formula; space group; theory; bulk modulus B0 [GPa]; measured
Hf₂GeAs₃; P4̄m2, No. 115; r2SCAN; 121; -
YbB₁₂; Fm3̄m, No. 225; r2SCAN; 215; bulk modulus 201.5 GPa (single crystal, 0 K, ultrasonic pulse-echo)
Ba₃Hg₈Sn₃; Immm, No. 71; r2SCAN; 41; -
Gd₃Pd₂In₃; P6̄2m, No. 189; r2SCAN; 77; -
Ag₆HgSiSe₆; Pmn2₁, No. 31; r2SCAN+rVV10; 45; -
Sc₄Ge₂C; I4/mmm, No. 139; r2SCAN; 97; -
Mg15Al; P-6m2; r2SCAN; 42; -
CaCd2P2; P-3m1; r2SCAN; 62; -
Ti₃AlB₄; Pmmm, No. 47; r2SCAN+rVV10; 204; -
Ta₆RhAu; Pm3̄, No. 200; r2SCAN; 227; -
HfZrN; P3̄m1, No. 164; r2SCAN; 172; -
MgCdZn2Te4; I-4; r2SCAN; 44; -
TbRuCu; Imma; r2SCAN; 139; -
Zr3TlS; Cmcm; r2SCAN; 120; -
Mg₂Zn₇; R3̄m, No. 166; r2SCAN; 76; -
Ba₃Zn₂In₃; Cmcm, No. 63; r2SCAN+rVV10; 32; -
Fe₇Ni₃; C2/m, No. 12; r2SCAN; 186; -
CrTi₂O₆; C2/m, No. 12; r2SCAN+U; 223; -
MgCu₂ Laves phase; -; r2SCAN; 104; bulk modulus 88.8 GPa (single crystal, 200 K, adiabatic, from single-crystal elastic constants)
Ni; Fm3̄m, No. 225; PBEsol; 231; bulk modulus 180 GPa (fcc, approximate value)
InSbO4; P2/c; r2SCAN; 179; -
V₇Zn; R3̄m, No. 166; r2SCAN; 135; -
Y4AlSe3; Pm-3m; r2SCAN+rVV10; 75; -
LaMg₆Sn₂; C2/m, No. 12; r2SCAN; 47; -
TiMoGe; Pnma, No. 62; r2SCAN; 185; -
ludwigite-type Ni₅SnO₄(BO₃)₂; Pnma, No. 62; r2SCAN+U; 181; -
ordered Ta₂.₅Nb₀.₅C₂; C2/m, No. 12; r2SCAN; 273; -
Ce₂Co₁₂P₇; P6̄, No. 174; r2SCAN; 202; -
Lu₂CoGa₃; P3̄m1, No. 164; r2SCAN; 96; -
ordered Sr₀.₈Ca₀.₂O; I4/m, No. 87; r2SCAN; 97; -
Cu₂MgSnTe₄; I4̄2m, No. 121; r2SCAN; 47; -
Sr2PdBe; R3m; r2SCAN+rVV10; 26; -